Calculated properties

GW (G0W0 from PBE) predicts that GeHfO4 in Cmmm has a calculated energy band gap of 3.03 eV.

PBE0@PBE predicts that AlGa3P3As in Amm2 (-1.2% strain applied along the [100] axis) has a calculated energy band gap of 2.59 eV.

DFT (LDA) gives trigonal magnesium antimonide (-2.25% biaxial (0001) strain at constant perpendicular cell length) a calculated energy band gap of 0.25 eV. Measurements on unstrained Mg3Sb2 (α, P-3m1) find a band gap of 0.82 eV (298 K).

DFT-r2SCAN predicts that NiFeMn in P3m1 (-1.5% strain applied along the [0001] axis) has a calculated energy band gap of 0.00 eV.

DFT-HSE06 gives zinc-blende indium nitride a calculated energy band gap of 0.33 eV. As measured, it has a band gap of 0.61 eV (zincblende, direct).

DFT-PBEsol gives spinel V3O4 ((001) in-plane biaxial strain of -1.2%) a calculated energy band gap of 0.00 eV.

DFT-PBEsol predicts that ordered Mg0.2Zn0.8O in P3m1 (ordering with P3m1 symmetry, 10% of pairs unlike) has a calculated energy band gap of 0.88 eV. In experiments on Mg0.2Zn0.8O (wurtzite, P63mc), the band gap is 3.58 eV (film, 300 K, UV-Vis transmittance and reflectance).

GW (G0W0 from PBE) gives ScYSi2O7 in C2 ((100) in-plane biaxial strain of +1.6%) a calculated energy band gap of 7.61 eV.

LAK gives ordered W0.5Mo0.5N in Pmc2_1 ((100) in-plane biaxial strain of +1.5%) a calculated energy band gap of 0.00 eV.

HSE03 predicts that cubic zirconia in Fm-3m has a calculated energy band gap of 4.80 eV. Experimentally, ZrO2 (Fm-3m) has a band gap of 5.8 eV (cubic fluorite, indirect).

LDA (VWN) predicts that Li6PBi in P-6m2 ((0001) in-plane biaxial strain of -0.75%) has a calculated energy band gap of 0.15 eV.

DFT-PBEsol predicts that HfZr in P-3m1 has a calculated energy band gap of 0.00 eV.

GW (G0W0 from PBE) predicts that γ-magnesium hydride (initial space group Pca2_1) has a calculated energy band gap of 5.62 eV.

GW (G0W0 from PBE) gives ordered W0.5Mo0.5S2 in P-6m2 a calculated energy band gap of 1.42 eV. Experiment gives W0.5Mo0.5S2 (alloy, P63/mmc) a band gap of 1.4 eV (photoluminescence at ambient conditions).

PBE+D3(BJ) predicts that bismuth tellurochloride in P6_3mc ((0001) in-plane biaxial strain of +0.8%) has a calculated energy band gap of 1.13 eV. In experiments on BiTeCl (P63mc), the band gap is 0.77 eV (an absorption edge that doping may raise slightly, at 5 K, by infrared transmission, on thin flakes).

rev-vdW-DF2 predicts that In6Se5S in Cm has a calculated energy band gap of 0.21 eV.

r2SCAN+rVV10 predicts that ordered W0.25Mo0.75Te2 in P-6m2 (+3% strain applied along the [1-100] axis) has a calculated energy band gap of 0.72 eV.

LAK gives Al3Ga4As7 in R3m (ordering with R3m symmetry, 29% of pairs unlike) a calculated energy band gap of 1.74 eV.

DFT-r2SCAN predicts that SnGe in F-43m (at 3 GPa) has a calculated energy band gap of 0.00 eV.

HSEsol predicts that Ge5SSeTe3 in Cm (+1% strain applied along the [010] axis) has a calculated energy band gap of 0.88 eV.

DFT-PBE predicts that Cu3Co in Pmmm ((001) in-plane biaxial strain of +3%) has a calculated energy band gap of 0.00 eV.

DFT-r2SCAN predicts that ordered InSe0.75S0.25 in P-6m2 has a calculated energy band gap of 0.93 eV.

revPBE gives CrAgSr2O4 in P4/mmm (remark: not the ground state) a calculated energy band gap of 0.00 eV.

DFT-PBE gives ordered Al0.5In0.5N in R-3m a calculated energy band gap of 1.94 eV. Experimentally, Al0.5In0.5N (alloy, wurtzite, P63mc) has an optical gap of 2.56 eV (film, sputtered on sapphire, degenerate n-type 10^20-10^21 cm-3, Burstein-Moss shifted).

HSE03 predicts that Cs2AuGaCl6 in Fm-3m has a calculated energy band gap of 0.25 eV.

DFT (LDA) predicts that α-MgLiP (+1% strain applied along the [110] axis) has a calculated energy band gap of 1.35 eV. Measurements on unstrained MgLiP (F-43m) find an optical gap of 2.43 eV (taken as a direct gap, at an unstated temperature).

DFT-PBE predicts that MoLaCsO5 in P4/nmm (under 3 GPa) has a calculated energy band gap of 2.92 eV.

DFT-PBE gives Mg3Cd3Zn2S8 in C2/m (at 3 GPa) a calculated energy band gap of 0.79 eV.

DFT-PBEsol predicts that Ta3NbC4 in Pm-3m (+1.6% biaxial strain in the (001) plane) has a calculated energy band gap of 0.00 eV.

LAK gives CuSn2CdO4 in P4mm (under 1 GPa) a calculated energy band gap of 0.00 eV.

HSE06+D3(BJ) gives Cd4Hg2SSe5 in P3m1 a calculated energy band gap of 0.79 eV.

DFT-PBEsol predicts that PbS2O5 in P2_1/c (in the PbSe2O5 lattice) has a calculated energy band gap of 3.56 eV.